Calculated properties

Na4OBr2 (No. 139) | r²SCAN | volume 21.2 Å³ per atom; vs lab value: volume = 21.77 Å³/atom (diffraction)
double perovskite Ba2HoNbO6 | r²SCAN | volume 15.0 Å³ per atom
Ag2VO2(PO4) (No. 12) | HSE06 | volume 12.7 Å³ per atom; vs lab value: volume = 12.33 Å³/atom (diffraction)
rock-salt ScBi (Fm-3m) | r²SCAN+rVV10 | volume 26.8 Å³ per atom